Within PBE, the (11-20) surface of ferroelectric LiTaO3 in R3c (7.7 Å film) (remark: doubtful: it includes the strain energy of another functional's geometry) is found to have a surface energy of 1.31 J m⁻².
NbWN2Cl2 in Cm was studied in PBE+D3(BJ), where its mean density of states in a window of roughly ±0.2 eV centred on EF equals 0.305 states/eV per atom.
TaV4Cr in F-43m was studied in r2SCAN, where its mean density of states in a window of roughly ±0.4 eV centred on EF equals 0.588 states/eV per atom.
Within rev-vdW-DF2, As substituting for Te (site 2 of 4) in GeBi4Te7 in P-3m1 (14.3% As) is found to have a lattice constant a of 4.313 angstrom, a c of 23.49 angstrom, a mean dopant–neighbour distance over the 6 closest atoms of 3.026 angstrom and a relative change in volume per atom of -5.444 %.
A 2D sheet of BiSbSeTe2 in P2/m (2L) was studied in PET-OMat-S+D3(BJ) (machine-learned potential), where its cleaving energy equals 0.40 J m⁻².
A neutral Al vacancy (next to 1 Al and 3 S) in Al2SeS in P-6m2 (under +1.5% of biaxial strain in the (0001) plane (on the ordered crystal's own axes), 32-atom cell, from the pure elements) was studied in PBE+D3 (remark: doubtful: it includes the strain energy of another functional's geometry), where its formation enthalpy equals 2.78 eV.
Pt4S2Se3Te3 in P3m1 was studied in PBEsol, where its mean density of states in a window of roughly ±0.4 eV centred on EF equals 0.330 states/eV per atom.
Within PBEsol, Te substituting for Se in MgCdSSe in Pmm2 (1 in 8) is found to have a lattice constant a of 4.183 angstrom, a length of lattice vector b of 4.190 angstrom, a c of 5.850 angstrom, a mean dopant–neighbour distance over the 4 closest atoms of 2.743 angstrom and a relative change in volume per atom of 1.394 %.
Within PBE, Sn2GeSiO8(010) surface in Cmm2 (t_film = 9.6 Å) is found to have an ionization potential (IP) of 7.11 eV.
InAlP2(11-20) surface in R3m (t_film = 6.0 Å) was studied in LDA, where its calculated minimum direct band gap equals 0.579 eV. Experiment gives In0.5Al0.5P (zincblende random alloy, F-43m) a smallest direct gap of 2.6 eV (film, low-temperature optical absorption).
The (100) surface of Pb5S4Se in I4/mmm (4.2 Å film) was studied in HSE06, where its calculated minimum direct band gap equals 2.512 eV.
Within PBEsol, SrZrO2 in R3m (remark: doubtful) is found to have a static k value of 25.3.